Computed values

formula  space group  system  expt.  theory  result
manganese(II) sulfide  I-4m2  -  MnS (F-43m): volume = 21.95 Å³/atom (diffraction)  DFT-HSE06  V/N 22.2 Å³/atom
HfZr2S6 (hafnium zirconium sulfide)  C2/m  -  -  DFT-PBEsol  enthalpy of formation -1.54 eV/atom
AgSeTeY  Cmm2  -  -  DFT-PBEsol  polycrystalline longitudinal elastic wave velocity vl 3.572 km/s; polycrystalline transverse sound velocity 1.925 km/s; Debye temperature from elastic constants 216.9 K
intermetallic ZrAuGa2  P4/mmm  -  -  SCAN  enthalpy of formation -0.66 eV/atom
Ni2RhAl  P4/mmm  -  -  DFT-r2SCAN  enthalpy of formation -0.46 eV/atom
CoSnO2 (cobalt tin oxide)  P63/mmc  lattice fixed to that of CrSnO2  -  DFT-PBEsol  lowest optical-branch frequency at the BZ center (negative for an imaginary mode) 39.58 cm^-1
Hf3TaN4 (hafnium tantalum nitride)  P4/mmm  -  -  rev-vdW-DF2  calculated band gap 0.00 eV
Mg5Au  P4/mmm  -  -  DFT-PBEsol  V/N 20.9 Å³/atom
intermetallic Sc3ZrCu2  P4/mmm  (001)-plane biaxial strain: -2.4%  -  DFT-HSE06  calculated band gap 0.00 eV
silver aluminium selenide  P-4m2  +2.4% biaxial strain in (001), no Poisson relaxation  unstrained AgAlSe2 (I-42d): band gap = 2.7 eV (powder, diffuse reflectance)  DFT-HSE06  calculated minimum vertical band gap 1.663 eV
B4CO4  I-4  -  -  SCAN  V/N 6.6 Å³/atom
AlN3SiZn  P21  -  -  DFT-r2SCAN  directional harmonic mean hole mass ⟨1/mh*⟩⁻¹ 1.175 mₑ